Computed values

compound; space group; system; experimental value; functional; remark; result
ordered MgSe0.5S0.5; Pnma; -; -; HSE06 hybrid DFT; -; theoretical least direct gap 3.65 eV
tin molybdenum oxide SnMo2O8; P-3m1; -; -; HSE06 hybrid DFT; -; "theoretical least direct gap 5.31 eV; density 3.86 g/cm³; energy above competing phases -4 meV/atom"
yttrium palladium silicide Y2Pd5Si2; P4/mmm; -; -; r2SCAN meta-GGA; -; volume 17.1 Å³ per atom
platinum telluride PtTe; P4/nmm; -; PtTe (R-3m): band gap = 0 eV (a metal, no gap); r2SCAN+rVV10; -; theoretical band gap 0.00 eV
Ca8Mo7O28(AsO4); P-4; -; -; r2SCAN+U; the magnetic order is undecided; net moment 0.02 μB per atom
ditantalum pentoxide; P2/m; -; -; r2SCAN meta-GGA; -; "mean surface energy of the equilibrium shape 0.89 J/m²; share of the equilibrium shape on its main form of face 36 %; flatness of the equilibrium shape 1.48; elongation of the equilibrium shape 1.64; sphericity of the equilibrium shape 0.85; formation energy of a 5 nm particle -2.954 eV per atom"
Hf-Cu-Pb compound Hf8Cu5Pb2; P4/mmm; -; -; r2SCAN meta-GGA; -; "shear modulus 34 GPa; Young's modulus 90 GPa"
Be2Cl3F; I41/acd; -; -; DFT (PBEsol); -; net moment 0.00 μB per atom
Bi4FeGa3O12; R3c; -; -; r2SCAN+U; -; "shear modulus 39 GPa; Young's modulus 106 GPa"
CuGa3As2Se2; P-4m2; -; -; HSE06 hybrid DFT; -; "theoretical least direct gap 0.97 eV; theoretical band gap with spin-orbit coupling 0.89 eV"
calcium titanium molybdenum nitride CaTi2MoN4; P63/mmc; (10-10) facet; -; r2SCAN meta-GGA; -; work function 2.95 eV
Se4S; C2; -; -; r2SCAN meta-GGA; -; bulk modulus 13 GPa